| Formula | Symmetry | Case | Theory | Computed band gap [eV] | experiment |
|---|---|---|---|---|---|
| I$_4$NbS$_2$Se$_2$Ta | - | two-dimensional structure, +3% uniaxial strain in its plane, at right angles to a shortest lattice vector | PBEsol | 1.4 | - |
| PbBr2 | Cmce | -1% biaxial strain in the (001) plane | HSE06 | 3.4 | unstrained PbBr2 (Pnma): band gap 4.1 eV (8 K, two-photon excitation spectroscopy) |
| AsKSn | P6$_3$mc, no. 186 | - | PBE | 0.5 | optical gap 0.65 eV (from a Tauc plot for an indirect gap, at an unstated temperature, by diffuse reflectance) |
| CdSe$_2$Te$_2$Zn$_3$ | Pm, no. 6 | +2.4% biaxial strain in the (001) plane | HSE06@PBE | 1.3 | - |
| NbSe$_2$ | - | two-dimensional structure, +2.4% biaxial strain in its plane | PBEsol | 0.0 | - |
| AuF$_6$O$_2$ | P$\bar{1}$, no. 2 | at 4 GPa | LDA | 0.0 | - |
| GeSb$_2$Se$_4$ | - | two-dimensional structure | WC | 0.0 | - |
| Al$_5$N$_6$Y | P3m1, no. 156 | +4.5% biaxial strain in the (11-20) plane, other dimensions held | HSE06@PBE | 3.5 | - |
| WS3 | P-421m | - | LDA | 0.0 | - |
| GaGe$_2$S$_5$Sb | P3m1, no. 156 | - | HSE06 | 0.6 | - |
| CuHgO$_2$ | P3m1, no. 156 | - | PBEsol | 0.0 | - |
| ScGaN2 | P3m1 | - | HSE06 | 3.3 | - |
| tetragonal O$_2$Zr | - | +3.38% shear strain between [110] and [001] | HSE06@PBE | 6.1 | unstrained O2Zr (tetragonal, P42/nmc): band gap 5.8 eV |
| AsI$_2$RbSr$_2$ | P$\bar{6}$m2, no. 187 | - | HSE06@PBE | 1.5 | - |
| CdZnGa4O8 | F-43m | - | WC | 2.0 | - |
| monoclinic WMoP3Bi | Cm | - | PBEsol | 0.0 | - |
| F$_2$Ge | P2$_1$2$_1$2$_1$, no. 19 | +0.5% biaxial strain in the (100) plane | HSE06@PBE | 5.2 | - |
| Hf$_3$N$_6$Nb$_2$W | Cmmm, no. 65 | at 20 GPa | PBE | 0.0 | - |
| CaO$_{24}$P$_6$Ti$_4$ | R$\bar{3}$, no. 148 | +2.25% uniaxial strain along [0001] | PBE0 | 5.3 | - |
| C$_5$NNb$_2$Ta$_2$V$_2$ | Pm, no. 6 | - | PBEsol | 0.0 | - |
| C15 V$_2$Zr | - | - | r2SCAN+rVV10 | 0.0 | band gap 0 eV (a metal, no gap) |
| Ge$_2$HfO$_8$Zr | C2/m, no. 12 | - | HSEsol | 3.5 | - |
| AlSc3O6 | R3 | - | BLYP | 4.3 | - |
| AsCdCl$_3$Mg$_2$ | P4/mmm, no. 123 | - | HSE06+D3(BJ) | 0.9 | - |
| CoPdRuSi$_6$ | P3m1, no. 156 | - | PBEsol | 0.0 | - |
| Ge$_2$N$_4$Si | P2$_1$/m, no. 11 | +1.5% biaxial strain in the (001) plane | HSE06@PBE | 4.2 | - |
| AlGa$_3$N$_4$ | P$\bar{4}$3m, no. 215 | -1% uniaxial strain along [111] | PBEsol | 2.3 | Al0.25Ga0.75N (alloy): optical gap 4.2 eV (film, nanostructure, 10 K, approximate absorption edge, waveguide layer in GaN quantum dot heterostructure, photoluminescence excitation) |
| Al$_2$As$_2$GaP | P3m1, no. 156 | +1.5% uniaxial strain along [0001] | PBE | 1.2 | - |
| C$_3$La$_2$ | I$\bar{4}$3d, no. 220 | -1.5% uniaxial strain along [111] | PBE | 0.0 | unstrained C3La2 (I-43d): band gap 0 eV (a metal, no gap) |
| B1 AgCl | - | -3% biaxial strain in the (111) plane | PBE | 0.8 | unstrained AgCl (Fm-3m): band gap 3.0 eV |
| Ge$_9$Si | Imm2, no. 44 | - | LDA | 0.2 | - |
| BiF$_6$Zn | R$\bar{3}$, no. 148 | -1.2% uniaxial strain along [0001] | PBEsol | 0.0 | - |